zinc metatitanate (#33), (001) in-plane biaxial strain of +3%, no out-of-plane cell relaxation; DFT (PBE); lowest zone-center optical phonon frequency (negative if imaginary): 70.01 cm-1
alpha-dibismuth triselenide, under 6 GPa pressure; MACE-MPA-0+D3(BJ) (machine-learned potential); lowest zone-center optical phonon frequency (negative if imaginary): 55.29 cm-1
SnSi3C2Ge2 (#8); PW91 (remark: doubtful: it includes the strain energy of another functional's geometry); ΔEf: 0.31 eV per atom
cubic RbPbBr3 (Pm-3m); DFT (PBEsol); hole eff. mass (directional harmonic avg.): 0.125 m₀
Co2ZrSi2 (#139), (001) plane strained biaxially by +1%; DFT (PBE); volume per atom: 13.7 Å³/atom
tin(II) oxide, freestanding sheet, εyy = +4%, other strain components zero, y in-plane and ⊥ shortest lattice vector; WC; conduction-band effective mass: 0.45 m₀
SnS (F-43m); PET-MAD-S 1.6 (machine-learned potential); relative energy vs. the Cmcm polymorph: 361.3 meV per atom
AgCuGa2Se4 (#82); DFT (PBEsol); lattice parameter a: 5.727 Å; lattice parameter c: 11.17 Å; calculated density: 5.684 g/cm3; average nearest-neighbor distance: 2.431 Å
calcium dihydride (#225), under 3 GPa pressure; DFT (PBEsol); volume per atom: 12.2 Å³/atom; vs experiment: CaH2 (Pnma) at ambient pressure: volume = 12.23 Å³/atom (293 K, diffraction)
α-cristobalite SiO2 (P41212), -1% uniaxial strain along [110]; non-SCC DFTB (tight binding); strain energy: 0.259 meV per atom; stress along the uniaxial loading direction (positive for tension): -0.608 GPa
InGaO3 (#161); PET-OMAD-S (machine-learned potential) (remark: without LO-TO splitting); maximum zone-center phonon frequency (no LO-TO splitting): 626 cm-1
diarsenic tritelluride, freestanding sheet; PBE0@PBE; calculated band gap: 1.54 eV
lonsdaleite (carbon); PET-OMat-S (machine-learned potential); lowest zone-center optical phonon frequency (negative if imaginary): 531.6 cm-1
TiVO4 (#65), (100) plane strained biaxially by +0.75%; DFT (PBE); volume per atom: 10.5 Å³/atom
Cs3RbF4 (#65), uniaxial strain ∥ [100]: +1.5%; DFT (PBE); volume per atom: 27.6 Å³/atom
Cr6CoCu (#187); WC (remark: doubtful: it includes the strain energy of another functional's geometry); ΔEf: 0.29 eV per atom
TiCrN2 (#123), (110) plane strained biaxially by +2.4%; r2SCAN+rVV10; net magnetization: 0.65 Bohr magnetons per atom
TiSnS4, freestanding sheet, strained +4.8% along both in-plane axes; DFT (PBE); strain energy: 39.54 meV per atom; average in-plane stress (tensile positive): 3.217 N/m
TaVO5 (Pmm2), +4.5% shear strain between [010] and [001]; hybrid DFT (HSE06); calculated direct band gap: 2.619 eV
Pb2SbTaO6 (#38); r2SCAN+rVV10; calculated band gap: 0.65 eV
BaSrTi2O6 (R3m), -1% biaxial strain in the (0001) plane; DFT (PBEsol); strain energy: 2.998 meV per atom; average in-plane stress (tensile positive): -3.690 GPa
IrCoAl2 (#123), [100] axis strained by +2.4%, remaining dimensions unchanged; CHGNet 0.3.0 (machine-learned potential); strain energy: 5.164 meV per atom; stress along the uniaxial loading direction (positive for tension): 4.954 GPa
β-cristobalite-type germanium(IV) oxide (#122); DFT (r2SCAN); ΔEf: -1.74 eV per atom; vs experiment: GeO2 (quartz type, P3121): formation enthalpy = -131.7 kcal/mol, or -1.904 eV/atom
MoSSe (#187), under 2 GPa pressure; PBE+D3(BJ); lowest zone-center optical phonon frequency (negative if imaginary): 40.76 cm-1
Pd2PtCo3O6 (#12), under 10 GPa pressure; PET-OMAD-S (machine-learned potential); volume per atom: 9.7 Å³/atom
InGa4AlN6 (#8); DFT (PBE); hole eff. mass (directional harmonic avg.): 0.448 m₀
wurtzite gallium monophosphide; MACE-MPA-0 (machine-learned potential); volume per atom: 21.0 Å³/atom; vs experiment: GaP (F-43m): volume = 20.24 Å³/atom (diffraction)
CsKCl2 (R-3m), at 2 GPa; DFT (PBEsol); εs: 4.9
Sr2ZrTiO6 (#38), relaxed from orthorhombic Amm2; DFT (PBE); calculated direct band gap: 3.284 eV
EuCo4Ni5In2 (P4/mbm); PBE+U; ΔEf: -0.05 eV per atom
MoW3O8, freestanding sheet; DFT (PBEsol); hole eff. mass (directional harmonic avg.): 0.735 m₀
titanium orthosilicate (#164); DFT (PBE); hole eff. mass (directional harmonic avg.): 1.177 m₀